Calculated properties

When indium selenide chloride (InSeCl) (Pmmn) (lattice fixed to that of ScSeCl) is calculated with r2SCAN meta-GGA, the calculated band gap is 1.2 eV. When Zr4TiTaN6 (Amm2) is calculated with TM, the calculated band gap is 0.0 eV. We ran DFT (PBEsol) on AsO6PSc2 (R3m) and found that its formation energy is -2.5 eV/atom. When BeGeI6KNa (R3) is calculated with r2SCAN meta-GGA, the density is 3.626 g/cm³, the mean distance to the nearest neighbour is 2.692 Å, the lattice constant a is 7.807 Å, the lattice constant c is 23.56 Å and the mean distance from the I site to its first shell of neighbours is 2.526 Å. When Mg5OSn2Sr (Cm) is calculated with r2SCAN meta-GGA, the formation energy is -0.7 eV/atom. We ran r2SCAN meta-GGA on Ga5N4P (I-4m2) (-0.5% biaxial strain parallel to (001)) and found that its strain normal to the (001) plane is 0.551 %. When Co4NbSc (F-43m) is calculated with WC (remark: doubtful: it includes the strain energy of another functional's geometry), the formation energy is -0.3 eV/atom. We ran DFT (PBEsol) on Al4AsGa2Sb5 (P3m1) and found that its calculated band gap is 0.2 eV. When CrAsSiO (Pmmn) (spins parallel) is calculated with r2SCAN meta-GGA, the magnetic moment is 1.0 μB/atom. When La2Rh3Zn (R-3m) is calculated with r2SCAN meta-GGA, the formation energy is -0.7 eV/atom. We ran PET-MAD-S 1.6+D3(BJ) (machine-learned potential) on C12H4I4O2S4 (P-1) (pressurized to 1.5 GPa) (remark: without LO-TO splitting) and found that its highest zone-center phonon is 3201 cm-1. We ran r2SCAN meta-GGA on manganese hexafluorozirconate (MnZrF6) (R-3) and found that its volume is 16 Å³/atom. We ran LDA (VWN) on 3R-molybdenum diselenide (R3m) (ε_[0001] = -2%, uniaxial) and found that its hole mass (harmonic mean over directions) is 0.940 m_e. In the lab, MoSe2 (phase not stated) shows a hole mass of 0.67 m_e (monolayer, spin-resolved, lighter of two spin-split valence bands). We ran mBJ on CsSbF4 (C2) and found that its electron effective mass is 1.57 m_e. We ran r2SCAN meta-GGA on TiO2-II (Pbcn) and found that its formation energy is -3.4 eV/atom. Measurements on TiO2 (phase not stated) find a formation enthalpy of -944.7 kJ/mol (298 K). When NiPd3 (P4/nmm) is calculated with MS2, the density of states within about 0.2 eV of the Fermi level is 1.021 states/eV per atom, the spin polarisation near the Fermi level is -43.45 % and the largest spin moment on one atom is 0.866 μB. We ran PET-OMAD-S (machine-learned potential) on TeSeO4 (Ima2) (-1.5% biaxial strain in the (100) plane) and found that its volume is 15 Å³/atom. As measured, unstrained TeSeO4 (P1) has a volume of 15.14 Å³/atom (diffraction). We ran GW (G₀W₀@PBEsol) on ordered GaTe0.5Se0.5 (P63mc) and found that its calculated band gap is 1.1 eV. In the lab, GaTe0.5Se0.5 (alloy, monoclinic, C2/m) shows a band gap of 1.8 eV (nanostructure, photoluminescence). We ran r2SCAN meta-GGA on CuMgRuTa (F-43m) and found that its formation energy is -0.1 eV/atom. We ran r2SCAN meta-GGA on F3NiO (C2/m) (ε_[010] = -0.8%, uniaxial) and found that its largest spin moment on one atom is 2.046 μB. We ran DFT (PBEsol) on Ga3AlPAs3 (Pmm2) and found that its hole mass (harmonic mean over directions) is 0.152 m_e. When Cd4MnRh2 (P4/mmm) is calculated with r2SCAN meta-GGA, the elastic Debye temperature is 227.2 K. We ran rev-vdW-DF2 on Mo3Se6TaTe2 (P-6m2) and found that its density of states within about 0.4 eV of the Fermi level is 0.268 states/eV per atom. We ran DFT (PBEsol) on Y2TiCu6 (P6/mmm) and found that its lowest optical phonon at the zone centre (negative if imaginary) is 88.60 cm⁻¹.